We ran r2SCAN+rVV10 on CdP2 (Pna21) (temperature: 300) and found that its max. principal κ$_L$ (300 K, BTE, r2SCAN) is 9.67 W/m·K, its r2SCAN-BTE orientationally averaged lattice thermal conductivity at 300 K in the isotopically pure limit is 9.23 W/m·K, its τ$_{4ph}$⁻¹/τ$_{tot}$⁻¹ for heat-carrying modes (r2SCAN-BTE, T = 300 K) is 9.0 %, its Λ$_{50}$ at 300 K (phonon BTE, r2SCAN) is 312.3 nm, its lattice thermal conductivity along the a axis at 300 K from the Boltzmann transport equation with r2SCAN is 9.00 W/m·K and its κ$_L$ along b at 300 K (r2SCAN, phonon BTE) is 8.48 W/m·K. Experimentally, CdP2 (P43212) has a thermal conductivity of 15 W/(m K) (single crystal, 300 K).
We ran r2SCAN meta-GGA on RbLaSiO$_4$ (P2$_1$2$_1$2$_1$) (temperature: 300) and found that its max. principal κ$_L$ (300 K, BTE, r2SCAN) is 2.34 W/m·K, its r2SCAN-BTE orientationally averaged lattice thermal conductivity at 300 K in the isotopically pure limit is 2.09 W/m·K, its τ$_{4ph}$⁻¹/τ$_{tot}$⁻¹ for heat-carrying modes (r2SCAN-BTE, T = 300 K) is 6.0 %, its Λ$_{50}$ at 300 K (phonon BTE, r2SCAN) is 17.3 nm, its lattice thermal conductivity along the a axis at 300 K from the Boltzmann transport equation with r2SCAN is 2.01 W/m·K and its κ$_L$ along b at 300 K (r2SCAN, phonon BTE) is 2.34 W/m·K.
When BaLa$_2$ZnS$_5$ (I4/mcm) is calculated with r2SCAN meta-GGA, the max. principal κ$_L$ (300 K, BTE, r2SCAN) is 1.40 W/m·K.
We ran r2SCAN meta-GGA on TiGe3O8 (Cmmm) (temperature: 300) and found that its max. principal κ$_L$ (300 K, BTE, r2SCAN) is 29.27 W/m·K, its r2SCAN-BTE orientationally averaged lattice thermal conductivity at 300 K in the isotopically pure limit is 24.28 W/m·K, its τ$_{4ph}$⁻¹/τ$_{tot}$⁻¹ for heat-carrying modes (r2SCAN-BTE, T = 300 K) is 3.9 %, its Λ$_{50}$ at 300 K (phonon BTE, r2SCAN) is 45.1 nm, its lattice thermal conductivity along the a axis at 300 K from the Boltzmann transport equation with r2SCAN is 20.92 W/m·K and its κ$_L$ along b at 300 K (r2SCAN, phonon BTE) is 20.70 W/m·K.
We ran r2SCAN meta-GGA on zincblende MgSe (F$\bar{4}$3m) (temperature: 300) and found that its max. principal κ$_L$ (300 K, BTE, r2SCAN) is 26.85 W/m·K, its r2SCAN-BTE orientationally averaged lattice thermal conductivity at 300 K in the isotopically pure limit is 29.80 W/m·K, its τ$_{4ph}$⁻¹/τ$_{tot}$⁻¹ for heat-carrying modes (r2SCAN-BTE, T = 300 K) is 15.9 %, its Λ$_{50}$ at 300 K (phonon BTE, r2SCAN) is 88.6 nm, its lattice thermal conductivity along the a axis at 300 K from the Boltzmann transport equation with r2SCAN is 26.85 W/m·K and its κ$_L$ along b at 300 K (r2SCAN, phonon BTE) is 26.85 W/m·K.
When CrMoN$_4$ (Pmmn) (temperature: 300) is calculated with r2SCAN meta-GGA, the max. principal κ$_L$ (300 K, BTE, r2SCAN) is 111.69 W/m·K, the r2SCAN-BTE orientationally averaged lattice thermal conductivity at 300 K in the isotopically pure limit is 119.56 W/m·K, the τ$_{4ph}$⁻¹/τ$_{tot}$⁻¹ for heat-carrying modes (r2SCAN-BTE, T = 300 K) is 0.5 %, the Λ$_{50}$ at 300 K (phonon BTE, r2SCAN) is 211.8 nm, the lattice thermal conductivity along the a axis at 300 K from the Boltzmann transport equation with r2SCAN is 104.99 W/m·K and the κ$_L$ along b at 300 K (r2SCAN, phonon BTE) is 111.69 W/m·K.
When ZrWRe$_2$N$_6$ (Amm2) (temperature: 300) is calculated with r2SCAN meta-GGA (remark: without scattering by electrons), the max. principal κ$_L$ (300 K, BTE, r2SCAN) is 71.83 W/m·K, the r2SCAN-BTE orientationally averaged lattice thermal conductivity at 300 K in the isotopically pure limit is 60.55 W/m·K, the lattice thermal conductivity along the a axis at 300 K from the Boltzmann transport equation with r2SCAN is 23.50 W/m·K, the κ$_L$ along b at 300 K (r2SCAN, phonon BTE) is 71.83 W/m·K and the phonon thermal conductivity along the c axis at 300 K from r2SCAN Boltzmann transport calculations is 71.18 W/m·K.
When Hg2Cd2GeS6 (Cc) (temperature: 300) is calculated with r2SCAN+rVV10, the max. principal κ$_L$ (300 K, BTE, r2SCAN) is 0.71 W/m·K, the r2SCAN-BTE orientationally averaged lattice thermal conductivity at 300 K in the isotopically pure limit is 0.61 W/m·K, the τ$_{4ph}$⁻¹/τ$_{tot}$⁻¹ for heat-carrying modes (r2SCAN-BTE, T = 300 K) is 25.5 %, the Λ$_{50}$ at 300 K (phonon BTE, r2SCAN) is 36.5 nm, the lattice thermal conductivity along the a axis at 300 K from the Boltzmann transport equation with r2SCAN is 0.68 W/m·K and the κ$_L$ along b at 300 K (r2SCAN, phonon BTE) is 0.47 W/m·K.
When Mg3ZnS4 (P-43m) is calculated with r2SCAN meta-GGA, the max. principal κ$_L$ (300 K, BTE, r2SCAN) is 17.72 W/m·K.
When Al$_9$PbBi$_2$Sb$_7$Te (R3m) (temperature: 300) is calculated with r2SCAN meta-GGA, the max. principal κ$_L$ (300 K, BTE, r2SCAN) is 8.37 W/m·K, the r2SCAN-BTE orientationally averaged lattice thermal conductivity at 300 K in the isotopically pure limit is 6.18 W/m·K, the τ$_{4ph}$⁻¹/τ$_{tot}$⁻¹ for heat-carrying modes (r2SCAN-BTE, T = 300 K) is 23.3 %, the Λ$_{50}$ at 300 K (phonon BTE, r2SCAN) is 41.5 nm, the lattice thermal conductivity along the a axis at 300 K from the Boltzmann transport equation with r2SCAN is 8.37 W/m·K and the κ$_L$ along b at 300 K (r2SCAN, phonon BTE) is 8.37 W/m·K.
When CuPt$_2$O$_3$ (Cccm) (temperature: 300) is calculated with r2SCAN+rVV10 (remark: without scattering by spins), the max. principal κ$_L$ (300 K, BTE, r2SCAN) is 59.47 W/m·K, the r2SCAN-BTE orientationally averaged lattice thermal conductivity at 300 K in the isotopically pure limit is 51.79 W/m·K, the lattice thermal conductivity along the a axis at 300 K from the Boltzmann transport equation with r2SCAN is 36.97 W/m·K, the κ$_L$ along b at 300 K (r2SCAN, phonon BTE) is 56.16 W/m·K and the phonon thermal conductivity along the c axis at 300 K from r2SCAN Boltzmann transport calculations is 59.47 W/m·K.
When Cd2Se3S (Pc) is calculated with r2SCAN+rVV10, the max. principal κ$_L$ (300 K, BTE, r2SCAN) is 1.67 W/m·K.
We ran r2SCAN+rVV10 on RbNaSn2Sb2 (P3m1) (temperature: 300) and found that its max. principal κ$_L$ (300 K, BTE, r2SCAN) is 1.46 W/m·K, its r2SCAN-BTE orientationally averaged lattice thermal conductivity at 300 K in the isotopically pure limit is 1.23 W/m·K, its τ$_{4ph}$⁻¹/τ$_{tot}$⁻¹ for heat-carrying modes (r2SCAN-BTE, T = 300 K) is 14.6 %, its Λ$_{50}$ at 300 K (phonon BTE, r2SCAN) is 16.9 nm, its lattice thermal conductivity along the a axis at 300 K from the Boltzmann transport equation with r2SCAN is 1.46 W/m·K and its κ$_L$ along b at 300 K (r2SCAN, phonon BTE) is 1.46 W/m·K.
When MgBeSi2As4 (I-4) (temperature: 300) is calculated with r2SCAN meta-GGA, the max. principal κ$_L$ (300 K, BTE, r2SCAN) is 31.18 W/m·K, the r2SCAN-BTE orientationally averaged lattice thermal conductivity at 300 K in the isotopically pure limit is 30.91 W/m·K, the τ$_{4ph}$⁻¹/τ$_{tot}$⁻¹ for heat-carrying modes (r2SCAN-BTE, T = 300 K) is 9.6 %, the Λ$_{50}$ at 300 K (phonon BTE, r2SCAN) is 195.1 nm, the lattice thermal conductivity along the a axis at 300 K from the Boltzmann transport equation with r2SCAN is 31.18 W/m·K and the κ$_L$ along b at 300 K (r2SCAN, phonon BTE) is 31.18 W/m·K.
When ordered AgGaTe$_{0.5}$S$_{1.5}$ (C2) is calculated with r2SCAN meta-GGA, the max. principal κ$_L$ (300 K, BTE, r2SCAN) is 0.72 W/m·K.
We ran r2SCAN meta-GGA on In$_4$Ga$_3$N$_7$ (P3$_1$) (temperature: 300) and found that its max. principal κ$_L$ (300 K, BTE, r2SCAN) is 37.81 W/m·K, its r2SCAN-BTE orientationally averaged lattice thermal conductivity at 300 K in the isotopically pure limit is 37.68 W/m·K, its τ$_{4ph}$⁻¹/τ$_{tot}$⁻¹ for heat-carrying modes (r2SCAN-BTE, T = 300 K) is 3.4 %, its Λ$_{50}$ at 300 K (phonon BTE, r2SCAN) is 403.8 nm, its lattice thermal conductivity along the a axis at 300 K from the Boltzmann transport equation with r2SCAN is 36.75 W/m·K and its κ$_L$ along b at 300 K (r2SCAN, phonon BTE) is 36.75 W/m·K.
When GaAl3As4 (P-43m) (temperature: 300) is calculated with r2SCAN meta-GGA, the max. principal κ$_L$ (300 K, BTE, r2SCAN) is 48.58 W/m·K, the r2SCAN-BTE orientationally averaged lattice thermal conductivity at 300 K in the isotopically pure limit is 49.38 W/m·K, the τ$_{4ph}$⁻¹/τ$_{tot}$⁻¹ for heat-carrying modes (r2SCAN-BTE, T = 300 K) is 11.0 %, the Λ$_{50}$ at 300 K (phonon BTE, r2SCAN) is 299.5 nm, the lattice thermal conductivity along the a axis at 300 K from the Boltzmann transport equation with r2SCAN is 48.58 W/m·K and the κ$_L$ along b at 300 K (r2SCAN, phonon BTE) is 48.58 W/m·K.
We ran r2SCAN+rVV10 on ordered W$_{0.25}$Mo$_{0.75}$Se$_2$ (P$\bar{6}$m2) and found that its max. principal κ$_L$ (300 K, BTE, r2SCAN) is 50.19 W/m·K.
When ZnBe$_4$Te$_4$Se (R3m) (temperature: 300) is calculated with r2SCAN meta-GGA, the max. principal κ$_L$ (300 K, BTE, r2SCAN) is 33.71 W/m·K, the r2SCAN-BTE orientationally averaged lattice thermal conductivity at 300 K in the isotopically pure limit is 35.97 W/m·K, the τ$_{4ph}$⁻¹/τ$_{tot}$⁻¹ for heat-carrying modes (r2SCAN-BTE, T = 300 K) is 11.0 %, the Λ$_{50}$ at 300 K (phonon BTE, r2SCAN) is 115.2 nm, the lattice thermal conductivity along the a axis at 300 K from the Boltzmann transport equation with r2SCAN is 33.71 W/m·K and the κ$_L$ along b at 300 K (r2SCAN, phonon BTE) is 33.71 W/m·K.
We ran r2SCAN meta-GGA on ZnBe$_5$O$_6$ (P31m) (temperature: 300) and found that its max. principal κ$_L$ (300 K, BTE, r2SCAN) is 47.24 W/m·K, its r2SCAN-BTE orientationally averaged lattice thermal conductivity at 300 K in the isotopically pure limit is 45.98 W/m·K, its τ$_{4ph}$⁻¹/τ$_{tot}$⁻¹ for heat-carrying modes (r2SCAN-BTE, T = 300 K) is 3.8 %, its Λ$_{50}$ at 300 K (phonon BTE, r2SCAN) is 129.1 nm, its lattice thermal conductivity along the a axis at 300 K from the Boltzmann transport equation with r2SCAN is 42.89 W/m·K and its κ$_L$ along b at 300 K (r2SCAN, phonon BTE) is 42.89 W/m·K.
We ran r2SCAN meta-GGA on GaBP$_2$ (P$\bar{4}$m2) (temperature: 300, grain: 20) and found that its max. principal κ$_L$ (300 K, BTE, r2SCAN) is 91.17 W/m·K, its r2SCAN-BTE orientationally averaged lattice thermal conductivity at 300 K in the isotopically pure limit is 88.27 W/m·K, its τ$_{4ph}$⁻¹/τ$_{tot}$⁻¹ for heat-carrying modes (r2SCAN-BTE, T = 300 K) is 4.4 %, its Λ$_{50}$ at 300 K (phonon BTE, r2SCAN) is 278.5 nm, its lattice thermal conductivity along the a axis at 300 K from the Boltzmann transport equation with r2SCAN is 91.17 W/m·K and its κ$_L$ along b at 300 K (r2SCAN, phonon BTE) is 91.17 W/m·K.
When DyTaO$_4$ (P2/c) is calculated with r2SCAN meta-GGA, the max. principal κ$_L$ (300 K, BTE, r2SCAN) is 8.89 W/m·K.
We ran r2SCAN meta-GGA on Mg$_5$Ga$_6$O$_{14}$ (P$\bar{1}$) (temperature: 300) and found that its max. principal κ$_L$ (300 K, BTE, r2SCAN) is 12.36 W/m·K, its r2SCAN-BTE orientationally averaged lattice thermal conductivity at 300 K in the isotopically pure limit is 11.55 W/m·K, its τ$_{4ph}$⁻¹/τ$_{tot}$⁻¹ for heat-carrying modes (r2SCAN-BTE, T = 300 K) is 3.8 %, its Λ$_{50}$ at 300 K (phonon BTE, r2SCAN) is 100.9 nm, its lattice thermal conductivity along the a axis at 300 K from the Boltzmann transport equation with r2SCAN is 12.21 W/m·K and its κ$_L$ along b at 300 K (r2SCAN, phonon BTE) is 10.20 W/m·K.
When CuNb$_3$O$_8$ (P1) (temperature: 300) is calculated with r2SCAN meta-GGA, the max. principal κ$_L$ (300 K, BTE, r2SCAN) is 6.05 W/m·K, the r2SCAN-BTE orientationally averaged lattice thermal conductivity at 300 K in the isotopically pure limit is 4.34 W/m·K, the τ$_{4ph}$⁻¹/τ$_{tot}$⁻¹ for heat-carrying modes (r2SCAN-BTE, T = 300 K) is 11.7 %, the Λ$_{50}$ at 300 K (phonon BTE, r2SCAN) is 6.2 nm, the lattice thermal conductivity along the a axis at 300 K from the Boltzmann transport equation with r2SCAN is 5.82 W/m·K and the κ$_L$ along b at 300 K (r2SCAN, phonon BTE) is 5.60 W/m·K.
We ran r2SCAN+rVV10 on 2H-MoS2 (P63/mmc) (temperature: 300) and found that its max. principal κ$_L$ (300 K, BTE, r2SCAN) is 98.85 W/m·K, its r2SCAN-BTE orientationally averaged lattice thermal conductivity at 300 K in the isotopically pure limit is 80.70 W/m·K, its τ$_{4ph}$⁻¹/τ$_{tot}$⁻¹ for heat-carrying modes (r2SCAN-BTE, T = 300 K) is 2.7 %, its Λ$_{50}$ at 300 K (phonon BTE, r2SCAN) is 156.5 nm, its lattice thermal conductivity along the a axis at 300 K from the Boltzmann transport equation with r2SCAN is 98.85 W/m·K and its κ$_L$ along b at 300 K (r2SCAN, phonon BTE) is 98.85 W/m·K. In experiments on MoS2 (P63/mmc), the thermal conductivity is 52 W/(m K) (in the basal plane, 298 K, few-layer, laser-power-dependent Raman).
When ordered GeTe$_{0.75}$S$_{0.25}$ (R$\bar{3}$m) (temperature: 300) is calculated with r2SCAN+rVV10, the max. principal κ$_L$ (300 K, BTE, r2SCAN) is 4.23 W/m·K, the r2SCAN-BTE orientationally averaged lattice thermal conductivity at 300 K in the isotopically pure limit is 3.15 W/m·K, the τ$_{4ph}$⁻¹/τ$_{tot}$⁻¹ for heat-carrying modes (r2SCAN-BTE, T = 300 K) is 5.9 %, the Λ$_{50}$ at 300 K (phonon BTE, r2SCAN) is 47.5 nm, the lattice thermal conductivity along the a axis at 300 K from the Boltzmann transport equation with r2SCAN is 4.23 W/m·K and the κ$_L$ along b at 300 K (r2SCAN, phonon BTE) is 4.23 W/m·K.
We ran r2SCAN+rVV10 on MgCd$_2$Sb$_2$ (I4$_1$/acd) (temperature: 300) and found that its max. principal κ$_L$ (300 K, BTE, r2SCAN) is 0.59 W/m·K, its r2SCAN-BTE orientationally averaged lattice thermal conductivity at 300 K in the isotopically pure limit is 0.56 W/m·K, its τ$_{4ph}$⁻¹/τ$_{tot}$⁻¹ for heat-carrying modes (r2SCAN-BTE, T = 300 K) is 19.8 %, its Λ$_{50}$ at 300 K (phonon BTE, r2SCAN) is 33.7 nm, its lattice thermal conductivity along the a axis at 300 K from the Boltzmann transport equation with r2SCAN is 0.59 W/m·K and its κ$_L$ along b at 300 K (r2SCAN, phonon BTE) is 0.59 W/m·K.
We ran r2SCAN meta-GGA on 4H-AlN (temperature: 300) and found that its max. principal κ$_L$ (300 K, BTE, r2SCAN) is 256.86 W/m·K, its r2SCAN-BTE orientationally averaged lattice thermal conductivity at 300 K in the isotopically pure limit is 240.64 W/m·K, its τ$_{4ph}$⁻¹/τ$_{tot}$⁻¹ for heat-carrying modes (r2SCAN-BTE, T = 300 K) is 2.0 %, its Λ$_{50}$ at 300 K (phonon BTE, r2SCAN) is 183.0 nm, its lattice thermal conductivity along the a axis at 300 K from the Boltzmann transport equation with r2SCAN is 256.86 W/m·K and its κ$_L$ along b at 300 K (r2SCAN, phonon BTE) is 256.86 W/m·K. Experimentally, AlN (2H, P63mc) has a thermal conductivity of 2.85 W/(cm K), or 285 W/(m K).
When ZnGaON (P3m1) (temperature: 300) is calculated with r2SCAN meta-GGA, the max. principal κ$_L$ (300 K, BTE, r2SCAN) is 74.69 W/m·K, the r2SCAN-BTE orientationally averaged lattice thermal conductivity at 300 K in the isotopically pure limit is 75.97 W/m·K, the τ$_{4ph}$⁻¹/τ$_{tot}$⁻¹ for heat-carrying modes (r2SCAN-BTE, T = 300 K) is 7.0 %, the Λ$_{50}$ at 300 K (phonon BTE, r2SCAN) is 375.0 nm, the lattice thermal conductivity along the a axis at 300 K from the Boltzmann transport equation with r2SCAN is 74.69 W/m·K and the κ$_L$ along b at 300 K (r2SCAN, phonon BTE) is 74.69 W/m·K.
We ran r2SCAN meta-GGA on 2H-AuAlO$_2$ (P6$_3$/mmc) (temperature: 300) and found that its max. principal κ$_L$ (300 K, BTE, r2SCAN) is 39.63 W/m·K, its r2SCAN-BTE orientationally averaged lattice thermal conductivity at 300 K in the isotopically pure limit is 38.12 W/m·K, its τ$_{4ph}$⁻¹/τ$_{tot}$⁻¹ for heat-carrying modes (r2SCAN-BTE, T = 300 K) is 11.7 %, its Λ$_{50}$ at 300 K (phonon BTE, r2SCAN) is 48.4 nm, its lattice thermal conductivity along the a axis at 300 K from the Boltzmann transport equation with r2SCAN is 39.63 W/m·K and its κ$_L$ along b at 300 K (r2SCAN, phonon BTE) is 39.63 W/m·K.
When SnGe2O6 (P-31m) (temperature: 300) is calculated with r2SCAN meta-GGA, the max. principal κ$_L$ (300 K, BTE, r2SCAN) is 31.64 W/m·K, the r2SCAN-BTE orientationally averaged lattice thermal conductivity at 300 K in the isotopically pure limit is 32.15 W/m·K, the τ$_{4ph}$⁻¹/τ$_{tot}$⁻¹ for heat-carrying modes (r2SCAN-BTE, T = 300 K) is 2.0 %, the Λ$_{50}$ at 300 K (phonon BTE, r2SCAN) is 111.9 nm, the lattice thermal conductivity along the a axis at 300 K from the Boltzmann transport equation with r2SCAN is 30.51 W/m·K and the κ$_L$ along b at 300 K (r2SCAN, phonon BTE) is 30.51 W/m·K.
We ran r2SCAN+rVV10 on ordered Mg$_{0.25}$Cd$_{0.75}$Se (P$\bar{4}$3m) and found that its max. principal κ$_L$ (300 K, BTE, r2SCAN) is 4.73 W/m·K.